Calculated properties

monoclinic Bi2Sb [C2/m] was studied in PBEsol, where its shortest distance from Sb to its first shell of neighbours equals 2.929 Å and its longest distance from Sb to its first shell of neighbours equals 3.384 Å.

Within LDA, tetragonal TaVS5 [I4mm] is found to have a density of states within about 0.2 eV of the Fermi level of 0.566 states/eV per atom.

Within SevenNet-0 (machine-learned potential), trigonal Cs5RbCl6 [P-3m1] is found to have a formation energy of -2.03 eV/atom.

Within GFN1-xTB (tight binding), trigonal ordered In0.25Ga0.625Al0.125N [P3m1] ((0001) biaxial strain, ε = -1.6%) is found to have an energy relative to the unstrained cell of 4.190 meV/atom and a mean in-plane stress, positive in tension of -3.104 GPa.

Mg2Zn4S3Te3 [P3m1] was studied in PET-OMat-S (machine-learned potential), where its shear modulus (Hill average) equals 19.83 GPa, its Young's modulus (Hill average) equals 52.35 GPa, its elastic constant C11 equals 83.10 GPa, its elastic constant C12 equals 40.89 GPa, its elastic constant C13 equals 25.09 GPa and its elastic constant C33 equals 87.90 GPa.

hexagonal ThAu2 [P6/mmm] was studied in r²SCAN, where its density equals 15.23 g/cm³, its mean distance to the nearest neighbour equals 2.923 Å, its lattice constant a equals 4.776 Å, its lattice constant c equals 3.454 Å and its mean distance from the Au site to its 3 nearest neighbours equals 2.757 Å. Experimentally, it has a = 4.74, c = 3.402 Å (AlB2 type).

Cu [Fm-3m] was studied in GFN1-xTB (tight binding), where its shear modulus (Hill average) equals 17.60 GPa, its Young's modulus (Hill average) equals 48.85 GPa, its elastic constant C11 equals 86.32 GPa, its elastic constant C12 equals 65.28 GPa and its elastic constant C44 equals 24.85 GPa. Experiment gives it a shear modulus of 48.3 GPa (293 K, 99.9% purity), a Young's modulus of 117 GPa (hard temper), a C11 of 168.4 GPa (cubic, single crystal, 298 K), a C12 of 121.4 GPa (fcc) and a C44 of 75.4 GPa (single crystal, 298 K, adiabatic).

trigonal Zn6SeTe5 [P3m1] was studied in PBE, where its hole mass (harmonic mean over directions) equals 0.228 m_e.

CuP2SbSe6 [P-31c] (+1.6% biaxial strain in the (11-20) plane) was studied in PBE0, where its calculated smallest direct gap equals 2.199 eV.

Within optB86b-vdW, tetragonal HfVO4 [I4_1md] is found to have a density of states within about 0.4 eV of the Fermi level of 0.375 states/eV per atom, a spin polarisation near the Fermi level of 95.46 % and a largest spin moment on one atom of 1.004 μB.

Within PBEsol, orthorhombic Fe3NiB4 [Imm2] (-1% strain applied along the [001] axis) is found to have a volume of 7.7 Å³/atom.

Within GLLB-SC, Zr3Ge3N8 [R3] (+1% biaxial strain in the (0001) plane) is found to have a calculated band gap of 3.61 eV.

Within HSE06@PBE, orthorhombic ordered CsPbBr1.5I1.5 [Pmmm] (P = 1 GPa) is found to have a calculated band gap of 1.42 eV. When CsPbBr1.5I1.5 (alloy, Pnma) is measured, the band gap is 2.17 eV (film, 295 K, optical absorption).

monoclinic PtIr3GeSi3 [Pm] was studied in LDA, where its calculated band gap equals 0.00 eV.

marcasite-type OsP2 (+1.6% strain applied along the [010] axis) was studied in HSE03, where its calculated band gap equals 1.29 eV. As measured, unstrained OsP2 (C18, Pnnm) has a band gap of 1.2 eV.

cubic CsCdCl3 [Pm-3m] was studied in r2SCAN+rVV10, where its calculated smallest direct gap equals 3.042 eV. Experimentally, CsCdCl3 (P63/mmc) has an optical gap of 4.75 eV (optical absorption).

hexagonal Mg5In [P-62m] (+1.5% strain applied along the [0001] axis) was studied in PBE, where its calculated band gap equals 0.00 eV.

Ti3Ta3Al2C4 [P3m1] was studied in r²SCAN, where its density of states within about 0.4 eV of the Fermi level equals 0.303 states/eV per atom.

rhombohedral ordered Ge0.125Si0.875 [R3m] (biaxially strained by +2% in the (0001) plane, cell otherwise fixed) was studied in GFN1-xTB (tight binding), where its electron effective mass equals 0.36 m_e.

Within MACE-MPA-0 (machine-learned potential), La2NiAl8 [P4/mmm] is found to have a bulk modulus of 68 GPa.

α-LiGaO2 [R-3m] (-1.2% strain applied along the [11-20] axis) was studied in PBEsol (remark: doubtful), where its hole mass (harmonic mean over directions) equals 1.234 m_e.

cubic CoTi [Pm-3m] was studied in PBE (remark: doubtful: the run may have ended in a false, metastable or unconverged electronic or spin state), where its magnetic moment equals 0.00 μB/atom.

rhombohedral IrRhCo2 [R-3m] was studied in RPBE, where its magnetic moment equals 0.97 μB/atom.

tetragonal Mo2CuNiAl8 [P4/mmm] was studied in r²SCAN, where its volume equals 17.3 Å³/atom.

Within PBEsol, orthorhombic SnWO5 [Pmn2_1] (remark: doubtful: it includes the strain energy of another functional's geometry) is found to have a formation energy of -1.83 eV/atom.

Within PBE, orthorhombic PtCo3Si4 [Amm2] is found to have a density of states within about 0.2 eV of the Fermi level of 0.569 states/eV per atom, a spin polarisation near the Fermi level of -31.56 % and a largest spin moment on one atom of 0.438 μB.

NaCl-type ScBi (+1% [111] uniaxial strain, lateral dimensions fixed) was studied in PET-MAD-S 1.6 (machine-learned potential), where its lowest optical phonon at the zone centre (negative if imaginary) equals 176.2 cm⁻¹.

Bi2AuCuS4 [Pm] (+0.75% biaxial strain in the (001) plane) was studied in PBEsol, where its longest distance from Bi to its first shell of neighbours equals 3.403 Å and its strain normal to the (001) plane equals -0.837 %.

Within PBEsol, trigonal Ta2WMo2C5 [P3m1] is found to have a volume of 10.6 Å³/atom.

Ga3PAs2 [P63mc] was studied in PBE, where its calculated smallest direct gap equals 0.487 eV.

Within MACE-MPA-0 (machine-learned potential), orthorhombic CrMnAs2 [Pmc2_1] is found to have a bulk modulus of 60 GPa.

TaNb2C3 [I4/mmm] (on the lattice of TaNb2N3) was studied in PBE, where its density of states within about 0.2 eV of the Fermi level equals 0.294 states/eV per atom.